As measured, unstrained NiSnZr (half-Heusler, F-43m) has a smallest direct gap of 1.0 eV (single crystal, optical reflectivity with Kramers-Kronig analysis). GW (G0W0@PBE) gives NiSnZr half-Heusler (ε_biax = +2% in the (001) plane, all other strains zero) a calculated smallest direct gap of 1.586 eV.